Computed values

hexagonal Pd₂Ge (P6̄2m) was studied in HSE06, where its density of states N(E) averaged over approximately EF ± 0.4 eV equals 0.182 states/eV per atom.
Ti₈ZnPt₃ (C2/m) was studied in r²SCAN, where its density of states N(E) averaged over approximately EF ± 0.4 eV equals 0.677 states/eV per atom, its highest phonon frequency at q = 0 for the cell used in the calculation equals 328.3 1/cm and its ΔH_mix relative to Ti₂Pt (I4/mmm) and Ti₂Zn (I4/mmm) equals -0.700 meV/atom.
LaZnAs (Cmcm) was studied in r²SCAN, where its density of states N(E) averaged over approximately EF ± 0.4 eV equals 0.359 states/eV per atom.
Co₃Pt₆Ni₂Pd (P1̄) was studied in r²SCAN, where its density of states N(E) averaged over approximately EF ± 0.4 eV equals 0.688 states/eV per atom, its spin polarisation near the Fermi level equals -45.02 %, its highest phonon frequency at q = 0 for the cell used in the calculation equals 238.7 1/cm and its highest spin magnetic moment among all atomic sites equals 2.169 Bohr magnetons.
Within GGA-PBEsol, FeMo₅Ge₂ (P4̄m2) (remark: doubtful: two programs disagree under PBEsol) is found to have a density of states N(E) averaged over approximately EF ± 0.4 eV of 0.680 states/eV per atom.
Within r²SCAN, Ti₂NiAl₈ (P4/mmm) is found to have a density of states N(E) averaged over approximately EF ± 0.4 eV of 0.450 states/eV per atom.
Within r²SCAN+D3(BJ), AlB2-type MgB₂ (P6/mmm) is found to have a density of states N(E) averaged over approximately EF ± 0.4 eV of 0.212 states/eV per atom, a directionally averaged bare plasma frequency of 7.195 eV, a Drude ħω_p (ab-plane component) of 7.311 eV, a Drude plasma frequency for light polarized along c of 6.957 eV, an orientation-averaged ρλ product of 9.104 10⁻¹⁶ Ω m² and an in-plane ρλ product of 8.525 10⁻¹⁶ Ω m². Measurements on it find a plasma energy of 6.3 eV (roughly, along c, from the spectral weight below 1.7 eV, at room temperature, by ellipsometry and reflectivity, on a single crystal) and a plasma energy of 6.3 eV (in the basal plane, 295 K, ellipsometry and reflectivity).
Y₂ZrP₃ (Fmmm) was studied in r²SCAN+SOC, where its density of states N(E) averaged over approximately EF ± 0.4 eV equals 0.267 states/eV per atom.